Simulation summary

HSE06 predicts that delafossite YCuO2 (R-3m) has a phonon MFP at 50% of cumulative κ_L at 300 K from the HSE06 Boltzmann transport equation of 188.6 nm and a 4ph share of the total scattering rate of heat-carrying phonons at 300 K (HSE06 phonon BTE) of 8.6 %. HSE06+TS (on r²SCAN+rVV10's structures) predicts that InGeSe (R-3m) (scheme: MBD-FI, parts: layers) has an E_exf (HSE06+TS) of 18.8 meV/Å². PBEsol predicts that Co3InSn2 (P6/mmm) has a ρ of 8.87 g/cm3, an energy relative to the most stable decomposition products of 19 meV per atom and a DOS at E_F of 1.05 per eV per atom. r2SCAN gives Ti8C3N4 (I4/mmm) a theoretical electronic band gap of 0.00 eV. r2SCAN gives Ti3SnN (Pm-3m) a formation energy of -0.98 eV per atom. HSE06 predicts that ordered InTe0.75Se0.25 (P2/c) has a theoretical electronic band gap of 0.00 eV. HSE06 gives BaZnOS (barium zinc oxysulfide) (Cmcm) a theoretical minimum direct energy gap of 3.65 eV, a theoretical band gap in the presence of spin-orbit coupling of 3.40 eV, a ρ of 5.31 g/cm3 and an energy relative to the most stable decomposition products of 2 meV per atom. Experiment gives it a band gap of 3.9 eV (powder, diffuse reflectance). B3LYP gives Ag2CdSiTeS3 (Cm) an ε_∞ of 6.04, a frequency of the softest optical mode at the Brillouin-zone center of 40 cm-1 and a wavenumber of the highest vibrational mode at the Brillouin zone center with TO–LO splitting of 501 cm-1. PBEsol gives CuGe2As3 (Cc) a shear modulus of elasticity of 37 GPa and a Young modulus of 95 GPa. r²SCAN+rVV10 predicts that the (100) surface of Ag2GeS3 (Cmc21) has a surface energy per unit area of 0.29 J m-2. HSE06 gives Gd2AsO5 (P-1) a theoretical minimum direct energy gap of 4.18 eV. r2SCAN predicts that Ti4Ga2CN (P-3m1) has an incompressibility of 159 GPa. G₀W₀@r²SCAN predicts that SrY4Se5 (R-3m) has a G0W0 electron lifetime at 2 eV of 3.9 fs, an electron inelastic mean free path λ at 2 eV in the G0W0 approximation of 1.7 nm, an electron inelastic mean free path λ at 5 eV in the G0W0 approximation of 0.57 nm, an inelastic lifetime τ of 2 eV holes in the G0W0 approximation of 2.6 fs and an inelastic mean free path (IMFP) of 2 eV holes from G₀W₀ of 1.0 nm. r²SCAN+rVV10 predicts that Ni3GeH (Pm-3m) has a formation energy of -0.20 eV per atom. r²SCAN+rVV10, from the Fermi surface predicts that Mg2Pd (Fd-3m) has a ⟨ω_p⟩ of 4.32 eV. r2SCAN predicts that monoclinic strontium metaniobate has a max. principal κ_L (300 K, BTE, r2SCAN) of 4.99 W m⁻¹ K⁻¹.